* Li and Sc co-doped wurtzite ZnO (16.7% and 16.7% of cation sites, respectively), zero external stress, random alloy modelled by one Zn32Li8Sc8O48 SQS: r²SCAN (remark: not checked against measurements) lattice constant a 3.307 Å, lattice constant c 4.983 Å
* zb-AlN:Sc with Sc on 4.17% of cation sites, zero external stress, random alloy modelled by one Al46Sc2N48 SQS: GGA-PBEsol lattice constant a 4.396 Å
* zinc blende AlN with Ca on 16.7% of the cation sites and Zr on 16.7% of the cation sites, stress-free, one quasi-random Al32Ca8Zr8N48 cell: LDA (remark: not checked against measurements) lattice constant a 4.568 Å
* cubic rocksalt (B1) AlN with 33.3% dysprosium substitution on the cation sublattice, zero external stress, random alloy modelled by one Al32Dy16N48 SQS: r²SCAN (remark: not checked against measurements) lattice constant a 4.467 Å
* Mg and Ta co-doped wurtzite GaN (8.33% and 4.17% of cation sites, respectively), zero external stress, random alloy modelled by one Ga42Mg4Ta2N48 SQS: r2SCAN+rVV10 (remark: not checked against measurements) lattice constant a 3.203 Å, lattice constant c 5.191 Å
* tetragonal Pd2CaSi2 [I4/mmm, tetragonal]: r²SCAN lattice constant a 4.197 Å, lattice constant c 9.860 Å; vs experimental value: a = 4.22, c = 9.77 Å
* polar orthorhombic (Pca21) ZrO2 with Mg on 3.12% of the cation sites and Mo on 3.12% of the cation sites, stress-free, one quasi-random Zr30MgMoO64 cell: r2SCAN+rVV10 (remark: not checked against measurements) lattice constant a 5.267 Å, lattice constant b 5.051 Å, lattice constant c 5.077 Å
* α′-InAg3 [Pm-3m, cubic]: r²SCAN lattice constant a 4.188 Å; vs experimental value: a = 4.144 Å (diffraction)
* wurtzite AlN with Zn on 16.7% of the cation sites and Hf on 16.7% of the cation sites, (0001) film at 0% biaxial strain, one quasi-random Al32Zn8Hf8N48 cell: GGA-PBEsol (remark: not checked against measurements) lattice constant a 3.219 Å, lattice constant c 5.054 Å
* polar Pca2₁ phase of Hf0.5Zr0.5O2 with 9.38 cat.% Ti, zero external stress, random alloy modelled by one Zr15Hf14Ti3O64 SQS: GGA-PBEsol (remark: not checked against measurements) lattice constant a 5.241 Å, lattice constant b 5.005 Å, lattice constant c 5.039 Å
* Hf0.5Zr0.5O2 in the polar orthorhombic phase (space group Pca2_1, No. 29) with uncompensated V_O on 4.69% of O sites, zero external stress, random alloy modelled by one Hf16Zr16O61 SQS: LDA (remark: not checked against measurements) lattice constant a 5.195 Å, lattice constant b 4.998 Å, lattice constant c 4.979 Å
* zb-Al0.75Sc0.25N:La with La on 16.7% of cation sites, zero external stress, random alloy modelled by one Al28Sc12La8N48 SQS: GGA-PBEsol (remark: not checked against measurements) lattice constant a 4.665 Å